Relaxed structures from a DFT study of interstitial Pt in AlSb (F-43m)

They can include metastable forms and reference structures, such as a clean host or a free molecule. Learned potentials proposed many of the starting structures, and made any amorphous part.

A periodic cell (Al27PtSb27, charge +1, net moment 1 μB), relaxed in HSE06:
55
Lattice="9.2372 0 -9.2372 0 9.2372 -9.2372 9.2372 9.2372 0" pbc="T T T"
Sb 10.799 10.718 -16.982
Sb 16.968 16.864 -16.985
Sb 13.841 13.839 -16.949
Al 15.374 12.315 -15.396
Al 12.357 15.399 -15.4
Sb 10.767 7.678 -13.853
Sb 7.696 10.752 -13.868
Sb 13.84 10.754 -13.867
Sb 10.599 13.82 -13.87
Sb 16.931 13.831 -13.859
Sb 13.863 17.082 -13.878
Pt 13.044 14.623 -13.053
Al 15.38 15.387 -12.375
Al 9.22 9.208 -12.323
Al 12.309 12.289 -12.34
Sb 10.764 4.607 -10.782
Sb 7.653 7.671 -10.776
Sb 13.834 7.681 -10.788
Sb 16.965 10.716 -10.823
Sb 4.624 10.794 -10.78
Sb 10.742 10.771 -10.769
Sb 7.673 13.844 -10.793
Sb 10.802 16.902 -10.82
Sb 13.839 13.801 -10.617
Al 9.231 6.151 -9.25
Al 9.261 18.42 -9.28
Al 3.06 6.189 -9.187
Al 6.146 9.245 -9.241
Al 12.303 9.216 -9.246
Al 15.49 12.22 -9.241
Al 9.219 12.336 -9.24
Sb 7.691 4.606 -7.709
Sb 4.626 7.707 -7.683
Sb 10.756 7.678 -7.679
Sb 7.685 10.784 -7.708
Sb 13.854 10.75 -7.718
Sb 10.774 13.838 -7.69
Al 9.219 2.982 -6.264
Al 15.49 9.228 -6.268
Al 6.147 6.14 -6.165
Al 9.222 9.25 -6.169
Al 12.333 12.308 -6.169
Al 3.07 9.213 -6.148
Al 9.243 15.368 -6.146
Sb 4.612 4.614 -4.629
Sb 7.662 7.715 -4.649
Sb 10.765 10.792 -4.644
Al 3.057 0.061 -3.073
Al 6.15 3.074 -3.108
Al 3.066 6.137 -3.083
Al 9.166 6.199 -3.082
Al 6.123 9.219 -3.094
Al 9.242 12.312 -3.092
Al 3.073 3.077 -0.017
Al 6.128 6.137 -0.025

A periodic cell (Al27PtSb27), relaxed in HSE06:
55
Lattice="9.2372 0 -9.2372 0 9.2372 -9.2372 9.2372 9.2372 0" pbc="T T T"
Sb 10.814 10.727 -16.979
Sb 16.987 16.877 -16.987
Sb 13.836 13.869 -16.932
Al 15.487 18.453 -15.485
Al 12.331 9.233 -15.37
Al 15.369 12.349 -15.365
Al 12.308 15.392 -15.375
Sb 7.701 10.754 -13.866
Sb 10.611 13.845 -13.906
Sb 13.88 17.081 -13.881
Sb 10.775 7.706 -13.843
Sb 13.841 10.79 -13.837
Sb 16.937 13.871 -13.838
Pt 13.088 14.618 -13.082
Al 12.311 6.157 -12.311
Al 9.242 9.243 -12.296
Al 15.372 9.231 -12.329
Al 12.32 12.352 -12.311
Al 15.38 15.394 -12.312
Sb 10.768 4.629 -10.768
Sb 7.678 7.707 -10.776
Sb 13.845 7.704 -10.773
Sb 16.982 10.726 -10.815
Sb 4.63 10.796 -10.772
Sb 10.775 10.815 -10.774
Sb 7.68 13.847 -10.771
Sb 10.826 16.882 -10.824
Sb 13.915 13.85 -10.607
Al 9.29 18.415 -9.288
Al 6.249 2.978 -9.226
Al 3.08 6.166 -9.181
Al 9.231 6.176 -9.234
Al 12.297 9.241 -9.242
Al 6.161 9.25 -9.225
Al 9.225 12.323 -9.22
Sb 7.705 4.611 -7.704
Sb 4.632 7.712 -7.675
Sb 10.774 7.704 -7.68
Sb 7.677 10.802 -7.676
Sb 13.868 10.752 -7.703
Sb 10.777 13.846 -7.676
Al 9.226 2.98 -6.245
Al 3.103 3.07 -6.161
Al 6.161 6.144 -6.157
Al 9.228 9.251 -6.16
Al 0.016 6.142 -6.133
Sb 4.618 4.621 -4.615
Sb 7.68 7.713 -4.629
Sb 10.774 10.796 -4.629
Al 3.074 0.046 -3.073
Al 0.01 3.092 -3.088
Al 6.164 3.072 -3.096
Al 9.185 6.167 -3.076
Al 3.088 3.092 -0.008
Al 6.132 6.139 -0.011

A periodic cell (Al27PtSb27, charge -1, net moment 1 μB), relaxed in HSE06:
55
Lattice="9.2372 0 -9.2372 0 9.2372 -9.2372 9.2372 9.2372 0" pbc="T T T"
Sb 13.82 13.908 -17.063
Sb 10.811 10.742 -16.967
Sb 16.976 16.899 -16.973
Al 15.452 18.458 -15.45
Al 9.245 12.259 -15.448
Al 12.338 15.376 -15.428
Al 14.901 12.817 -14.901
Sb 7.715 10.755 -13.871
Sb 10.68 13.842 -13.883
Sb 13.884 17.018 -13.882
Sb 10.777 7.705 -13.846
Sb 13.794 10.679 -13.786
Sb 17.072 13.893 -13.827
Pt 13.379 14.294 -13.384
Al 9.233 9.23 -12.281
Al 6.17 12.3 -12.327
Al 12.302 12.284 -12.297
Al 15.429 15.36 -12.348
Sb 10.773 4.628 -10.77
Sb 7.655 7.718 -10.759
Sb 13.845 7.704 -10.775
Sb 16.972 10.74 -10.808
Sb 4.651 10.753 -10.774
Sb 7.721 13.831 -10.785
Sb 10.824 16.896 -10.818
Sb 10.723 10.803 -10.724
Sb 13.888 13.84 -10.678
Al 9.283 18.429 -9.278
Al 3.1 6.152 -9.213
Al 9.236 6.193 -9.239
Al 12.28 9.233 -9.234
Al 15.452 12.257 -9.242
Al 6.248 9.326 -9.147
Al 9.14 12.253 -9.139
Sb 7.715 4.607 -7.713
Sb 4.653 7.709 -7.714
Sb 10.749 7.726 -7.661
Sb 13.873 10.753 -7.715
Sb 10.79 13.827 -7.722
Sb 7.494 10.993 -7.489
Al 0.067 6.148 -6.182
Al 6.169 6.149 -6.166
Al 3.094 9.195 -6.166
Al 9.147 9.327 -6.239
Al 12.331 12.298 -6.168
Sb 4.629 4.609 -4.627
Sb 7.716 7.707 -4.647
Sb 10.781 10.75 -4.649
Al 3.1 0.016 -3.095
Al 0.056 3.053 -3.088
Al 3.085 6.149 -3.084
Al 9.216 6.154 -3.092
Al 6.17 9.192 -3.087
Al 6.181 6.152 -0.062
Al 3.091 3.057 -0.047

A periodic cell (Al27PtSb27, charge -2), relaxed in HSE06:
55
Lattice="9.2372 0 -9.2372 0 9.2372 -9.2372 9.2372 9.2372 0" pbc="T T T"
Sb 13.878 13.879 -17.078
Sb 10.818 10.769 -16.952
Sb 16.971 16.919 -16.969
Al 9.251 12.291 -15.423
Al 12.41 15.314 -15.389
Al 14.743 12.965 -14.746
Sb 10.779 7.697 -13.861
Sb 7.725 10.759 -13.868
Sb 17.085 13.855 -13.888
Sb 13.873 17.066 -13.87
Sb 13.814 10.662 -13.805
Sb 10.628 13.876 -13.835
Pt 13.31 14.306 -13.316
Al 15.392 15.294 -12.42
Al 9.23 9.207 -12.283
Al 6.175 12.298 -12.319
Al 12.326 12.284 -12.318
Sb 10.779 4.616 -10.778
Sb 7.637 7.655 -10.817
Sb 13.859 7.7 -10.782
Sb 4.664 10.745 -10.761
Sb 10.747 10.78 -10.75
Sb 16.959 10.766 -10.814
Sb 7.725 13.822 -10.766
Sb 10.811 16.919 -10.805
Sb 13.843 13.87 -10.624
Al 9.248 6.2 -9.252
Al 3.114 12.303 -9.281
Al 9.275 18.463 -9.269
Al 3.076 6.172 -9.175
Al 12.282 9.212 -9.232
Al 6.298 9.291 -9.181
Al 9.162 12.202 -9.159
Al 15.429 12.288 -9.246
Sb 7.723 4.614 -7.72
Sb 4.663 7.727 -7.72
Sb 13.871 10.757 -7.724
Sb 10.772 13.82 -7.725
Sb 10.806 7.666 -7.644
Sb 7.529 10.947 -7.522
Al 9.183 9.294 -6.289
Al 6.2 0.004 -6.198
Al 0.062 6.144 -6.193
Al 6.176 6.158 -6.173
Al 3.103 9.198 -6.167
Al 12.324 12.296 -6.173
Sb 7.722 7.725 -4.658
Sb 10.772 10.741 -4.659
Sb 4.637 4.604 -4.635
Al 3.1 0.042 -3.091
Al 0.053 3.059 -3.112
Al 3.09 6.146 -3.09
Al 9.176 6.176 -3.066
Al 6.172 9.196 -3.098
Al 6.191 6.151 -0.063

A periodic cell (Al27PtSb27, charge +4), relaxed in HSE06:
55
Lattice="9.2372 0 -9.2372 0 9.2372 -9.2372 9.2372 9.2372 0" pbc="T T T"
Al 9.22 9.316 -18.373
Sb 13.854 13.833 -16.975
Sb 10.818 10.783 -16.914
Sb 16.929 16.881 -16.94
Al 6.258 9.313 -15.404
Al 9.218 12.281 -15.406
Al 15.35 12.315 -15.407
Sb 13.779 16.859 -14.056
Sb 10.78 7.67 -13.853
Sb 13.856 10.725 -13.887
Sb 10.745 13.819 -13.876
Sb 16.886 13.844 -13.872
Sb 7.718 10.777 -13.798
Al 12.219 12.194 -12.411
Al 9.243 3.085 -12.292
Al 9.249 9.196 -12.324
Al 15.357 9.212 -12.316
Al 6.195 6.207 -12.227
Al 3.162 9.29 -12.243
Pt 12.974 16.051 -11.654
Sb 13.817 13.633 -10.857
Sb 10.569 16.914 -10.903
Sb 10.775 4.613 -10.791
Sb 13.836 7.676 -10.791
Sb 10.75 10.723 -10.764
Sb 16.915 10.751 -10.813
Sb 7.665 13.847 -10.773
Sb 7.718 7.713 -10.729
Sb 4.66 10.809 -10.74
Al 12.294 3.09 -9.263
Al 9.239 6.132 -9.26
Al 15.366 6.165 -9.264
Al 12.316 9.206 -9.259
Al 9.235 12.325 -9.281
Al 3.153 6.235 -9.224
Al 6.188 9.274 -9.218
Al 6.246 3.05 -9.125
Sb 10.783 13.856 -7.762
Sb 7.722 4.638 -7.665
Sb 4.655 7.725 -7.69
Sb 10.735 7.699 -7.739
Sb 13.819 10.739 -7.697
Sb 7.72 10.814 -7.68
Al 12.199 6.063 -6.284
Al 3.103 3.094 -6.157
Al 6.122 6.141 -6.167
Al 0.018 6.17 -6.151
Al 3.062 9.2 -6.156
Al 9.216 9.219 -6.177
Sb 7.633 7.709 -4.666
Sb 4.604 4.616 -4.619
Sb 10.764 10.728 -4.638
Al 9.101 6.084 -3.206
Al 6.143 3.103 -3.097
Al 3.073 6.149 -3.084

A periodic cell (Al27PtSb27, charge +3, net moment 1 μB), relaxed in HSE06:
55
Lattice="9.2372 0 -9.2372 0 9.2372 -9.2372 9.2372 9.2372 0" pbc="T T T"
Sb 13.854 13.836 -16.977
Sb 10.819 10.788 -16.907
Sb 16.928 16.896 -16.938
Al 9.243 6.165 -15.391
Al 9.232 12.302 -15.397
Al 15.356 12.311 -15.416
Sb 13.819 16.875 -14.052
Sb 10.777 7.668 -13.856
Sb 13.859 10.732 -13.884
Sb 10.761 13.842 -13.869
Sb 16.896 13.822 -13.863
Sb 7.725 10.787 -13.808
Al 12.233 12.212 -12.403
Al 6.187 6.226 -12.284
Al 9.248 9.201 -12.325
Al 3.135 9.254 -12.259
Pt 12.995 16.056 -11.636
Sb 10.774 4.605 -10.793
Sb 13.837 7.68 -10.795
Sb 10.751 10.734 -10.772
Sb 4.638 10.785 -10.758
Sb 16.917 10.757 -10.805
Sb 13.815 13.652 -10.831
Sb 7.657 13.84 -10.779
Sb 10.577 16.892 -10.827
Sb 7.712 7.709 -10.749
Al 9.238 6.137 -9.265
Al 15.37 6.166 -9.263
Al 12.314 9.213 -9.264
Al 9.221 12.316 -9.278
Al 3.102 6.237 -9.217
Al 6.171 9.256 -9.228
Al 9.213 0.1 -9.146
Al 6.238 3.066 -9.15
Sb 7.722 4.639 -7.671
Sb 4.642 7.712 -7.689
Sb 10.741 7.699 -7.743
Sb 7.708 10.794 -7.691
Sb 13.827 10.755 -7.712
Sb 10.775 13.828 -7.742
Al 12.226 6.088 -6.275
Al 6.244 0.101 -6.176
Al 3.087 3.075 -6.154
Al 6.127 6.14 -6.162
Al 3.069 9.201 -6.151
Al 9.219 9.22 -6.179
Sb 7.648 7.702 -4.66
Sb 4.602 4.605 -4.625
Sb 10.776 10.711 -4.624
Al 9.119 6.095 -3.174
Al 0.007 3.071 -3.068
Al 6.135 3.087 -3.093
Al 3.073 6.141 -3.087
Al 6.13 9.213 -3.082
Al 3.065 3.084 -0.025

A periodic cell (Al27PtSb27, charge +2, net moment 2 μB), relaxed in HSE06:
55
Lattice="9.2372 0 -9.2372 0 9.2372 -9.2372 9.2372 9.2372 0" pbc="T T T"
Sb 10.765 10.758 -16.904
Sb 13.856 13.652 -16.899
Sb 17.101 16.928 -16.868
Pt 14.68 16.084 -16.075
Al 9.23 12.313 -15.38
Sb 10.808 7.707 -13.805
Sb 7.706 10.74 -13.816
Sb 13.841 10.736 -13.815
Sb 10.81 13.839 -13.824
Sb 16.917 13.86 -13.843
Sb 13.892 16.929 -13.657
Al 9.252 9.221 -12.271
Al 6.146 12.313 -12.294
Al 12.339 12.302 -12.276
Al 18.444 12.312 -12.316
Al 9.222 15.388 -12.298
Al 6.221 6.111 -12.198
Sb 10.727 4.637 -10.797
Sb 13.829 7.693 -10.764
Sb 4.619 10.758 -10.759
Sb 16.872 10.797 -10.795
Sb 10.759 16.914 -10.762
Sb 7.717 7.708 -10.715
Sb 10.771 10.785 -10.75
Sb 7.697 13.838 -10.712
Sb 13.843 13.85 -10.727
Al 9.231 0.085 -9.316
Al 6.151 3.089 -9.199
Al 9.222 6.139 -9.196
Al 3.08 6.17 -9.204
Al 15.347 6.186 -9.224
Al 6.139 9.219 -9.2
Al 12.306 9.231 -9.215
Al 9.244 12.303 -9.182
Sb 7.691 4.607 -7.664
Sb 4.618 7.683 -7.666
Sb 10.756 7.694 -7.695
Sb 7.706 10.737 -7.682
Sb 13.83 10.787 -7.695
Sb 10.795 13.849 -7.68
Al 12.295 6.186 -6.177
Al 15.353 9.267 -6.177
Al 3.087 3.088 -6.135
Al 0.086 6.111 -6.063
Al 6.149 6.139 -6.135
Al 3.085 9.219 -6.144
Al 9.215 9.194 -6.136
Al 6.206 12.221 -6.077
Sb 10.729 10.796 -4.652
Sb 4.621 4.606 -4.593
Sb 7.686 7.667 -4.598
Al 2.969 0.084 -3.054
Al 3.089 6.139 -3.063
Al 6.148 9.194 -3.067
Al 2.97 3.049 -0.082

A periodic cell (Al27PtSb27, charge +2), relaxed in HSE06:
55
Lattice="9.2372 0 -9.2372 0 9.2372 -9.2372 9.2372 9.2372 0" pbc="T T T"
Sb 10.787 10.775 -16.896
Sb 13.866 13.692 -16.883
Sb 17.108 16.877 -16.946
Pt 14.662 16.07 -16.095
Al 9.208 12.294 -15.374
Sb 10.797 7.695 -13.812
Sb 7.669 10.695 -13.85
Sb 13.835 10.743 -13.819
Sb 10.781 13.797 -13.833
Sb 16.922 13.859 -13.837
Sb 13.809 16.871 -13.652
Al 9.242 9.226 -12.281
Al 6.15 12.295 -12.315
Al 12.336 12.307 -12.271
Al 18.453 12.325 -12.308
Al 6.196 6.112 -12.209
Sb 10.741 4.636 -10.782
Sb 13.837 7.702 -10.773
Sb 10.771 10.772 -10.75
Sb 16.881 10.794 -10.795
Sb 10.765 16.915 -10.758
Sb 7.71 7.696 -10.726
Sb 4.625 10.774 -10.735
Sb 7.684 13.8 -10.736
Sb 13.844 13.836 -10.715
Al 9.247 0.126 -9.286
Al 12.241 3.08 -9.285
Al 15.429 6.252 -9.251
Al 6.154 3.083 -9.194
Al 9.224 6.147 -9.198
Al 3.084 6.168 -9.201
Al 6.146 9.216 -9.202
Al 12.311 9.235 -9.211
Al 9.25 12.309 -9.187
Sb 7.692 4.605 -7.665
Sb 4.62 7.683 -7.665
Sb 10.747 7.702 -7.688
Sb 7.702 10.744 -7.687
Sb 13.846 10.765 -7.678
Sb 10.808 13.836 -7.679
Al 15.353 9.211 -6.181
Al 3.091 3.081 -6.131
Al 0.076 6.112 -6.089
Al 6.149 6.139 -6.135
Al 12.266 6.247 -6.099
Al 3.083 9.216 -6.139
Al 9.207 9.209 -6.137
Al 6.206 12.241 -6.077
Sb 4.62 4.604 -4.592
Sb 7.684 7.668 -4.6
Sb 10.728 10.793 -4.642
Al 3.088 6.148 -3.061
Al 9.223 6.163 -3.061
Al 6.148 9.209 -3.076
Al 3.004 0.124 -3.043

A periodic cell (Al27PtSb27, charge +1, net moment 1 μB), relaxed in DD-RSH-CAM:
55
Lattice="9.2372 0 -9.2372 0 9.2372 -9.2372 9.2372 9.2372 0" pbc="T T T"
Sb 10.798 10.718 -16.981
Sb 16.967 16.865 -16.983
Sb 13.839 13.84 -16.946
Al 15.374 12.315 -15.396
Al 12.351 15.399 -15.397
Sb 10.766 7.678 -13.853
Sb 7.696 10.75 -13.868
Sb 13.836 10.759 -13.863
Sb 10.603 13.819 -13.876
Sb 16.927 13.832 -13.856
Sb 13.865 17.077 -13.88
Pt 13.048 14.62 -13.058
Al 15.376 15.387 -12.368
Al 9.22 9.21 -12.32
Al 15.359 9.221 -12.332
Al 12.305 12.297 -12.336
Sb 10.764 4.607 -10.781
Sb 7.654 7.67 -10.776
Sb 13.834 7.682 -10.787
Sb 16.964 10.715 -10.822
Sb 4.623 10.794 -10.78
Sb 10.744 10.77 -10.77
Sb 7.674 13.845 -10.793
Sb 10.803 16.9 -10.821
Sb 13.845 13.801 -10.621
Al 9.262 18.419 -9.281
Al 3.065 6.185 -9.191
Al 9.23 6.152 -9.249
Al 6.146 9.245 -9.242
Al 12.301 9.217 -9.246
Al 15.487 12.222 -9.241
Al 9.221 12.336 -9.242
Sb 7.692 4.605 -7.71
Sb 4.625 7.707 -7.683
Sb 10.757 7.677 -7.68
Sb 13.854 10.748 -7.718
Sb 7.686 10.783 -7.709
Sb 10.774 13.838 -7.69
Al 9.218 2.985 -6.261
Al 15.486 9.229 -6.265
Al 6.149 6.14 -6.167
Al 9.223 9.249 -6.17
Al 12.334 12.307 -6.171
Al 3.071 9.215 -6.146
Al 9.242 15.368 -6.145
Sb 4.612 4.614 -4.629
Sb 7.662 7.715 -4.648
Sb 10.765 10.791 -4.643
Al 3.059 0.059 -3.076
Al 6.152 3.073 -3.109
Al 3.066 6.137 -3.083
Al 9.171 6.195 -3.086
Al 9.241 12.312 -3.092
Al 3.073 3.078 -0.016
Al 6.127 6.137 -0.024

A periodic cell (Al27PtSb27), relaxed in DD-RSH-CAM:
55
Lattice="9.2372 0 -9.2372 0 9.2372 -9.2372 9.2372 9.2372 0" pbc="T T T"
Sb 10.807 10.733 -16.974
Sb 16.979 16.886 -16.978
Sb 13.838 13.871 -16.93
Al 15.477 18.456 -15.475
Al 12.33 9.234 -15.373
Al 15.373 12.342 -15.371
Sb 7.703 10.757 -13.87
Sb 10.621 13.844 -13.906
Sb 13.881 17.071 -13.88
Sb 10.778 7.705 -13.845
Sb 13.84 10.789 -13.836
Sb 16.934 13.871 -13.839
Pt 13.101 14.603 -13.095
Al 6.147 6.161 -12.306
Al 12.313 6.154 -12.312
Al 9.242 9.243 -12.301
Al 15.374 9.233 -12.328
Al 12.315 12.345 -12.308
Sb 10.77 4.626 -10.769
Sb 7.685 7.712 -10.771
Sb 13.847 7.702 -10.776
Sb 16.978 10.732 -10.808
Sb 4.625 10.795 -10.772
Sb 10.774 10.808 -10.771
Sb 7.679 13.85 -10.774
Sb 10.82 16.891 -10.817
Sb 13.914 13.848 -10.617
Al 9.283 18.42 -9.282
Al 6.241 2.987 -9.226
Al 3.083 6.164 -9.188
Al 9.232 6.171 -9.233
Al 12.303 9.24 -9.241
Al 6.157 9.25 -9.224
Al 9.226 12.327 -9.223
Sb 7.704 4.607 -7.704
Sb 4.629 7.71 -7.675
Sb 10.77 7.71 -7.685
Sb 7.682 10.8 -7.68
Sb 13.872 10.754 -7.703
Sb 10.78 13.849 -7.678
Al 9.227 2.989 -6.238
Al 3.102 3.068 -6.161
Al 6.162 6.142 -6.159
Al 9.226 9.25 -6.156
Al 0.014 6.142 -6.135
Al 12.303 6.16 -6.144
Sb 4.62 4.619 -4.617
Sb 7.679 7.709 -4.625
Sb 10.774 10.794 -4.625
Al 3.078 0.04 -3.076
Al 0.008 3.092 -3.088
Al 6.163 3.069 -3.096
Al 9.19 6.164 -3.078
Al 3.087 3.092 -0.005
Al 6.134 6.142 -0.009

A periodic cell (Al27PtSb27, charge -1, net moment 1 μB), relaxed in DD-RSH-CAM:
55
Lattice="9.2372 0 -9.2372 0 9.2372 -9.2372 9.2372 9.2372 0" pbc="T T T"
Sb 13.82 13.909 -17.062
Sb 10.81 10.742 -16.966
Sb 16.976 16.9 -16.972
Al 9.243 12.26 -15.447
Al 12.336 15.377 -15.425
Al 15.451 18.46 -15.449
Al 14.905 12.812 -14.905
Sb 7.716 10.755 -13.87
Sb 10.684 13.84 -13.885
Sb 13.886 17.016 -13.883
Sb 10.776 7.706 -13.846
Sb 13.792 10.681 -13.784
Sb 17.071 13.894 -13.827
Pt 13.384 14.288 -13.389
Al 9.233 9.23 -12.279
Al 6.17 12.299 -12.327
Al 12.3 12.287 -12.294
Al 15.427 15.361 -12.347
Sb 10.773 4.629 -10.769
Sb 7.653 7.719 -10.758
Sb 13.845 7.705 -10.775
Sb 16.971 10.741 -10.807
Sb 4.652 10.752 -10.773
Sb 7.723 13.83 -10.785
Sb 10.825 16.895 -10.819
Sb 10.721 10.804 -10.722
Sb 13.889 13.838 -10.681
Al 9.283 18.428 -9.279
Al 3.102 6.15 -9.214
Al 9.236 6.195 -9.239
Al 12.278 9.233 -9.233
Al 15.451 12.258 -9.241
Al 6.25 9.328 -9.145
Al 9.137 12.251 -9.136
Sb 7.716 4.609 -7.714
Sb 4.655 7.71 -7.715
Sb 10.749 7.728 -7.66
Sb 13.872 10.753 -7.716
Sb 10.789 13.826 -7.723
Sb 7.487 10.999 -7.482
Al 0.068 6.148 -6.183
Al 6.17 6.148 -6.167
Al 3.094 9.195 -6.167
Al 9.144 9.329 -6.242
Al 12.331 12.298 -6.169
Sb 4.629 4.608 -4.627
Sb 7.717 7.708 -4.649
Sb 10.781 10.749 -4.649
Al 3.102 0.015 -3.097
Al 0.056 3.051 -3.088
Al 3.085 6.149 -3.084
Al 9.218 6.152 -3.095
Al 6.171 9.191 -3.087
Al 6.182 6.152 -0.063
Al 3.09 3.056 -0.047

A periodic cell (Al27PtSb27, charge -2), relaxed in DD-RSH-CAM:
55
Lattice="9.2372 0 -9.2372 0 9.2372 -9.2372 9.2372 9.2372 0" pbc="T T T"
Sb 13.879 13.879 -17.078
Sb 10.817 10.769 -16.951
Sb 16.97 16.919 -16.968
Al 9.248 12.291 -15.424
Al 12.409 15.314 -15.387
Al 14.741 12.966 -14.745
Sb 10.779 7.698 -13.861
Sb 7.726 10.759 -13.867
Sb 17.084 13.854 -13.89
Sb 13.877 17.064 -13.873
Sb 13.813 10.664 -13.804
Sb 10.632 13.872 -13.838
Pt 13.31 14.305 -13.316
Al 15.39 15.294 -12.42
Al 9.229 9.206 -12.281
Al 6.175 12.297 -12.319
Al 12.323 12.286 -12.315
Sb 10.778 4.617 -10.777
Sb 7.634 7.654 -10.817
Sb 13.859 7.701 -10.782
Sb 4.666 10.742 -10.76
Sb 16.958 10.766 -10.813
Sb 7.728 13.821 -10.766
Sb 10.812 16.918 -10.806
Sb 10.745 10.781 -10.748
Sb 13.847 13.867 -10.628
Al 9.248 6.203 -9.252
Al 3.115 12.302 -9.281
Al 9.275 18.463 -9.269
Al 6.192 3.05 -9.243
Al 3.078 6.17 -9.177
Al 12.28 9.211 -9.232
Al 6.303 9.295 -9.178
Al 9.158 12.198 -9.155
Sb 7.724 4.616 -7.721
Sb 4.666 7.729 -7.722
Sb 13.869 10.757 -7.725
Sb 10.772 13.818 -7.728
Sb 10.806 7.666 -7.641
Sb 7.517 10.959 -7.51
Al 9.18 9.298 -6.294
Al 6.201 0.008 -6.199
Al 0.064 6.144 -6.195
Al 6.176 6.158 -6.173
Al 3.103 9.198 -6.168
Al 12.324 12.296 -6.173
Sb 7.725 7.726 -4.661
Sb 10.771 10.738 -4.66
Sb 4.637 4.604 -4.635
Al 3.102 0.04 -3.094
Al 3.09 6.146 -3.091
Al 9.178 6.174 -3.069
Al 6.173 9.195 -3.098
Al 9.29 12.295 -3.112
Al 6.193 6.151 -0.065

A periodic cell (Al27PtSb27, charge +4), relaxed in DD-RSH-CAM:
55
Lattice="9.2372 0 -9.2372 0 9.2372 -9.2372 9.2372 9.2372 0" pbc="T T T"
Al 9.221 9.312 -18.375
Sb 13.853 13.832 -16.975
Sb 10.818 10.783 -16.914
Sb 16.929 16.881 -16.94
Al 6.256 9.31 -15.402
Al 9.219 12.282 -15.405
Al 15.351 12.316 -15.405
Sb 13.785 16.863 -14.055
Sb 10.779 7.67 -13.854
Sb 13.854 10.725 -13.887
Sb 10.746 13.821 -13.873
Sb 16.887 13.844 -13.873
Sb 7.718 10.777 -13.798
Al 12.224 12.198 -12.405
Al 9.243 3.084 -12.294
Al 9.247 9.195 -12.323
Al 15.358 9.213 -12.316
Al 6.19 6.203 -12.232
Al 3.158 9.284 -12.247
Pt 12.978 16.054 -11.651
Sb 13.82 13.637 -10.852
Sb 10.571 16.918 -10.898
Sb 10.775 4.612 -10.791
Sb 13.836 7.676 -10.79
Sb 10.75 10.722 -10.764
Sb 16.916 10.752 -10.813
Sb 7.666 13.846 -10.773
Sb 7.713 7.711 -10.732
Sb 4.658 10.804 -10.743
Al 12.295 3.089 -9.264
Al 9.238 6.133 -9.261
Al 15.367 6.165 -9.263
Al 12.316 9.207 -9.259
Al 9.236 12.326 -9.28
Al 3.148 6.232 -9.229
Al 6.188 9.275 -9.218
Al 6.243 3.051 -9.127
Sb 10.784 13.857 -7.762
Sb 7.722 4.637 -7.666
Sb 4.652 7.723 -7.695
Sb 10.735 7.698 -7.739
Sb 13.819 10.739 -7.697
Sb 7.721 10.815 -7.679
Al 12.204 6.068 -6.279
Al 3.1 3.094 -6.157
Al 6.121 6.142 -6.17
Al 0.018 6.168 -6.151
Al 3.063 9.199 -6.158
Al 9.217 9.22 -6.175
Sb 7.633 7.709 -4.666
Sb 4.604 4.615 -4.62
Sb 10.765 10.729 -4.639
Al 9.105 6.089 -3.201
Al 6.142 3.102 -3.097
Al 3.073 6.149 -3.085

A periodic cell (Al27PtSb27, charge +3, net moment 1 μB), relaxed in DD-RSH-CAM:
55
Lattice="9.2372 0 -9.2372 0 9.2372 -9.2372 9.2372 9.2372 0" pbc="T T T"
Sb 13.853 13.836 -16.977
Sb 10.819 10.787 -16.907
Sb 16.929 16.896 -16.937
Al 9.242 6.163 -15.392
Al 9.233 12.304 -15.396
Al 15.357 12.313 -15.414
Sb 13.821 16.88 -14.05
Sb 10.776 7.668 -13.857
Sb 13.858 10.732 -13.884
Sb 10.763 13.844 -13.867
Sb 16.896 13.823 -13.863
Sb 7.725 10.786 -13.809
Al 12.238 12.217 -12.397
Al 6.181 6.221 -12.287
Al 9.247 9.2 -12.324
Al 15.368 9.215 -12.319
Al 3.131 9.251 -12.264
Pt 12.998 16.06 -11.633
Sb 10.773 4.604 -10.793
Sb 7.707 7.705 -10.752
Sb 13.837 7.679 -10.795
Sb 10.751 10.734 -10.773
Sb 4.636 10.78 -10.76
Sb 16.917 10.757 -10.805
Sb 13.82 13.655 -10.826
Sb 7.658 13.839 -10.78
Sb 10.58 16.897 -10.825
Al 9.237 6.138 -9.266
Al 15.371 6.167 -9.262
Al 12.315 9.214 -9.263
Al 9.222 12.317 -9.277
Al 6.235 3.067 -9.152
Al 3.099 6.232 -9.223
Al 6.171 9.257 -9.228
Al 9.214 0.097 -9.148
Sb 7.722 4.638 -7.671
Sb 4.639 7.708 -7.694
Sb 10.741 7.698 -7.743
Sb 7.708 10.795 -7.691
Sb 13.828 10.754 -7.711
Sb 10.775 13.829 -7.742
Al 12.23 6.092 -6.271
Al 6.242 0.097 -6.176
Al 3.085 3.075 -6.155
Al 6.126 6.141 -6.164
Al 3.07 9.2 -6.153
Al 9.22 9.221 -6.178
Sb 7.648 7.701 -4.659
Sb 4.602 4.604 -4.625
Sb 10.776 10.713 -4.625
Al 9.122 6.099 -3.17
Al 0.007 3.071 -3.07
Al 6.134 3.086 -3.093
Al 3.073 6.141 -3.087
Al 3.066 3.083 -0.026
